Simulation summary

crystal & symmetry & system & theory & remark & result & lab value \\
\hline
ordered In$_{0.8}$Ga$_{0.2}$P$_{0.4}$As$_{0.6}$ & Cm & - & r2SCAN meta-GGA & - & lattice parameter along the a axis 21.86 Å; unit cell dimension b 4.189 Å; c-axis lattice parameter 5.925 Å; calculated density 5.186 g/cm³; average nearest-neighbor distance 2.520 Å; cell angle beta (conventional cell) 105.7 ° & - \\
AlInS2 & R-3m & - & DFT (PBEsol) & - & bulk modulus 63 GPa & - \\
NTe & P$\bar{6}$m2 & - & HSE06 hybrid DFT & - & density of states within about 0.4 eV of the Fermi energy 0.410 states/eV per atom & - \\
Nb$_{5}$Ta$_{4}$Co & P4/mmm & - & DFT (PBEsol) & - & E$_{form}$ 0.0 eV atom⁻¹ & - \\
Nb8Co3Cu & C222 & - & r2SCAN meta-GGA & - & volume 16 Å³/atom & - \\
InGaPSb & R3m & - & PET-OMat-S (machine-learned potential) & - & volume 28 Å³/atom & - \\
Na2CO3 & P63/mmc & -0.5% biaxial strain in the (0001) plane & HSE06 hybrid DFT & - & volume 12 Å³/atom & unstrained Na2CO3 (C2/m): volume 11.39 Å³/atom (110 K, diffraction) \\
Ru2CoAl & P4/mmm & - & DFT (PBEsol) & - & density of states within about 0.2 eV of the Fermi energy 1.264 states/eV per atom; mean magnitude of the group velocity on the Fermi surface 2.489 10⁵ m/s; DOS spin polarization near E$_{F}$ -44.67 %; polycrystalline shear modulus in the Voigt-Reuss-Hill approximation 112.0 GPa; aggregate Young's modulus Y (VRH) 292.0 GPa; elastic tensor component C$_{11}$ 424.5 GPa & - \\
YNaPb2S4 & P2/m & - & SCAN+rVV10 & - & calculated electronic band gap 1.5 eV & - \\
Co$_{4}$RuAl$_{3}$ & P4mm & - & AM05 & doubtful: it includes the strain energy of another functional's geometry & E$_{form}$ -0.2 eV atom⁻¹ & - \\
TaN & P-62m & +2% uniaxial strain along [1-100] & MACE-MPA-0 (machine-learned potential) & - & volume 11 Å³/atom & unstrained TaN (P-62m): volume 11.34 Å³/atom (diffraction) \\
HgMn$_{6}$S$_{7}$ & I$\bar{4}$m2 & - & r2SCAN meta-GGA & - & net spin moment 2.1 μ_B/atom & - \\